According to r²SCAN, SnCu2TeS2 (Cmc21, No. 36) has an average volume per atom of 22.5 Å³/atom.

According to r²SCAN, InRh7(100) surface (Fm-3m, No. 225) has a surface formation energy of 2.28 J/m².

At the r²SCAN level, SrBr2(100) surface (Pnma, No. 62) shows a surface formation energy of 0.15 J/m².

According to HSE06, SrZrGeO5 (C2/c) has a calculated Eg^dir of 5.52 eV.

In experiments on Ni4Mn (alloy, Fm-3m), the Young's modulus is 191 GPa (nanoindentation). At the r²SCAN level, Ni4Mn (Cmmm, No. 65) shows a modulus of elasticity in shear of 100 GPa and an E-modulus of 256 GPa.

At the r2SCAN+U level, åkermanite-type CoSr2Si2O7 shows an average volume per atom of 13.9 Å³/atom.

At the r²SCAN level, the (001) surface of Sr2AuN (Cmcm) shows a surface formation energy of 0.51 J/m².

At the r2SCAN+U level, TiFeO3 (Cc, No. 9) shows a calculated Eg^dir of 1.77 eV.

According to r²SCAN, Co21Al2B6 (Fm-3m) has a magnetic moment per atom of 0.90 Bohr magnetons per atom.

According to r²SCAN, As2S5 (Fdd2) has an average volume per atom of 30.3 Å³/atom.

Measurements on GeO2 (P42/mnm) find a highest zone-centre phonon of 870 cm⁻¹ (rutile, B2g Raman). According to a learned potential, harmonic, on a structure that the potential relaxed and DFT didn't, rutile GeO2 has a lowest zone-center optical phonon frequency (MLIP, imaginary shown as negative) of 169 1/cm, an ω_max(Γ) (MLIP, no LO-TO splitting) of 892 1/cm, a minimum phonon frequency over cell-doubling q-points with a machine-learned interatomic potential (negative values denote imaginary frequencies) of 138 1/cm, a wavenumber of the largest imaginary mode from a machine-learned force field (written as negative, 0 if absent) of 0 1/cm, a maximum phonon frequency (machine-learning potential) of 912 1/cm and a ⟨ωph⟩ (ML potential) of 472 1/cm.

At the r2SCAN+rVV10 level, Sn2Zn2Sb3P (C2, No. 5) shows an E_form of -0.11 eV atom⁻¹.

At the r²SCAN level, ZnFe7 (P4/mmm, No. 123) shows an average volume per atom of 12.0 Å³/atom.

According to r²SCAN, HfSc (P-6m2, No. 187) has an E_form of 0.04 eV atom⁻¹.

At the r²SCAN level, GaFe6 (C2/m, No. 12) shows an E_form of -0.07 eV atom⁻¹.

At the r²SCAN level, scheelite-type VYO4 shows a magnetic moment per atom of 0.00 Bohr magnetons per atom.

At the r2SCAN+U level, V3Mg3CuNaO12 (C2/c, No. 15) shows a magnetic moment per atom of 0.00 Bohr magnetons per atom.

At the r²SCAN level, TaSc3N4 (P63/mmc, No. 194) shows a calculated density of 7.02 g/cm^3, an E_hull (compound itself excluded from the hull) of 6 meV/atom, a cohesive energy of 6.92 eV atom⁻¹ and a N(EF) of 0.06 per eV per atom.

At the r²SCAN level, BiLaO3 (R3c, No. 161) shows a calculated density of 7.68 g/cm^3, an E_hull (compound itself excluded from the hull) of 83 meV/atom and a cohesive energy of 5.40 eV atom⁻¹.

According to r²SCAN, MoTaO4 (Cmmm, No. 65) has a maximum on-site magnetic moment of 1.57 μ_B, a Js of 0.00 T and an energetic preference for ferromagnetism over the lowest-lying alternative ordering of -146 meV per magnetic atom.

At the r²SCAN level, Y2SrTe4 (P2/m, No. 10) shows a magnetic moment per atom of 0.00 Bohr magnetons per atom.

According to r²SCAN, IrMn3La2Si4 (P-4m2, No. 115) has a bulk modulus of 102 GPa.

At the r²SCAN level, CuRu6Ta5 (Immm, No. 71) shows a modulus of elasticity in shear of 85 GPa and an E-modulus of 231 GPa.

At the r²SCAN level, ZnAg2SiTe4 (I-42m, No. 121) shows a calculated density of 5.68 g/cm^3, an E_hull (compound itself excluded from the hull) of 26 meV/atom and a cohesive energy of 2.82 eV atom⁻¹.

According to r2SCAN+rVV10, the (01-15) surface of CdAlBiTe (R3m) (remark: may be polar) has a surface formation energy of 0.57 J/m².

At the r2SCAN+rVV10 level, AlCuGeTe4 (I-4, No. 82) shows an average volume per atom of 29.1 Å³/atom.

At the r²SCAN level, O3-ScNaO2(10-14) surface (R-3m, No. 166) shows an ionization energy of 5.00 eV.

At the PBEsol+DMFT at 600 K with no U on the anions level, Ni9ZnO10 (P-1, No. 2) (double counting: following, bands: pbesol, kelvin: 600) shows a spectral weight on magnetic ions normalised to the total at the poorer edge of the DMFT energy gap, assigned 0 if there is no gap or a broad band sets it of 0.00 %.

According to derived from AFQMC on cohesion (with the RPA's size correction), MgCN2 (R-3m) has an electron correlation contribution to the cohesive energy of 2.03 eV atom⁻¹.

According to r2SCAN+U+rVV10, Ti2Ga2Mg2O9 (P-3c1, No. 165) (no spin) has an average volume per atom of 10.1 Å³/atom.

At the r²SCAN level, Y2SiTe (I41/amd, No. 141) shows an E_form of -1.25 eV atom⁻¹.

According to r2SCAN+rVV10, V2O11Se2 (C2/c, No. 15) has a magnetic moment per atom of 0.00 Bohr magnetons per atom.